DFT results

Measurements on CdGa2O4 (Fd-3m) find a band gap of 3.5 eV (powder, diffuse reflectance). Calculations on cadmium gallate spinel with HSE06@PBE yield a computed largest Eg near the Fermi energy of 3.241 eV and a computed HOMO-LUMO gap of 3.241 eV. With PBEsol, we obtain for a neutral Al monovacancy (next to 1 As and 3 P) in Al₂AsInP₂ (space group P3m1) (periodic cell with 24 atoms) (remark: doubtful: the moment doesn't fit the electron count, so bands are partly filled on this k-mesh) a computed largest Eg near the Fermi energy of 1.134 eV and a computed HOMO-LUMO gap of 0.000 eV. As measured, NaNO2 (Imm2) has an optical gap of 3.22 eV (77 K, optical absorption onset). Calculations on ferroelectric sodium nitrite with HSE06@PBE yield a computed largest Eg near the Fermi energy of 4.340 eV and a computed HOMO-LUMO gap of 4.340 eV. Calculations on Mg3ZnO4 (space group P3m1) with HSEsol yield a computed largest Eg near the Fermi energy of 3.773 eV and a computed HOMO-LUMO gap of 3.773 eV. Measurements on SrTiO3 (perovskite, I4/mcm) find a band gap of 3.25 eV (single crystal, 8 K, time-gated photoluminescence). Calculations on a neutral interstitial Li atom in antiferrodistortive strontium titanate (periodic cell with 40 atoms) with AM05 yield a computed largest Eg near the Fermi energy of 2.086 eV and a computed HOMO-LUMO gap of 0.000 eV. Experimentally, undoped GeO2 (rutile, P42/mnm) has a band gap of 4.6 eV (single crystal, spectroscopic ellipsometry). Calculations on S substituting for O in GeO2 (space group I41/amd) (1 in 20) with PBE0@PBE yield a computed largest Eg near the Fermi energy of 3.540 eV and a computed HOMO-LUMO gap of 3.540 eV. With r²SCAN, we obtain for Ce substituting for Sn in GeN₄SiSn (space group P2₁/m) (1 in every 4 substituted) a computed largest Eg near the Fermi energy of 1.346 eV and a computed HOMO-LUMO gap of 1.346 eV. As measured, SnS2 (P-3m1) has a band gap of 2.1 eV (berndtite). With HSE06@PBE, we obtain for 2H-tin disulfide (space group P3̄m1) a computed largest Eg near the Fermi energy of 2.150 eV and a computed HOMO-LUMO gap of 2.150 eV. With HSE06@PBE, we obtain for a neutral O monovacancy (4-fold site) in Al₃InO₆ (space group R3) (periodic cell with 40 atoms) a computed largest Eg near the Fermi energy of 3.538 eV and a computed HOMO-LUMO gap of 3.538 eV. With rVV10, we obtain for P substituting for S in MoS₂Te₂W (space group P6̄m2) ((0001) biaxial strain ε∥ = -1.6% (ordered-cell indexing), 1 of 8 sublattice sites) (remark: doubtful) a computed largest Eg near the Fermi energy of 0.304 eV. With HSE06@PBE, we obtain for a neutral Se vacancy (site 3 of 3) in WMoSSe3 (space group P3m1) (24-atom cell) a computed largest Eg near the Fermi energy of 0.834 eV and a computed HOMO-LUMO gap of 0.834 eV. When LiGaSe2 (Pna21) is measured, the band gap is 3.57 eV. With r2SCAN+D3(BJ), we obtain for LiGaSe2 (space group R3m) a computed largest Eg near the Fermi energy of 0.252 eV and a computed HOMO-LUMO gap of 0.252 eV. With r2SCAN+D3(BJ)-ATM, we obtain for In substituting for Ge in GeO₈SiTh₂ (space group I4̄m2) (1 in every 4 substituted) a computed largest Eg near the Fermi energy of 4.810 eV and a computed HOMO-LUMO gap of 0.000 eV. Calculations on Br substituting for Se (site 2 of 3) in SSe₃Zr₂ (space group P3m1) (1 in every 12 substituted) with HSE06 yield a computed largest Eg near the Fermi energy of 0.812 eV and a computed HOMO-LUMO gap of 0.000 eV. Calculations on Ba substituting for Cs in Cs2ZrI6 (space group Fm-3m) (25% Ba) with HSE06 yield a computed largest Eg near the Fermi energy of 2.134 eV, a computed HOMO-LUMO gap of 0.204 eV, a M_tot per cell of 1 Bohr magnetons and a largest atomic spin magnetic moment of 0.591 Bohr magnetons. With PBE, we obtain for GeO₄Si (space group Cmmm) (+1% (001) epitaxial strain, {001} in tetragonal indexing) a computed largest Eg near the Fermi energy of 2.830 eV and a computed HOMO-LUMO gap of 2.830 eV.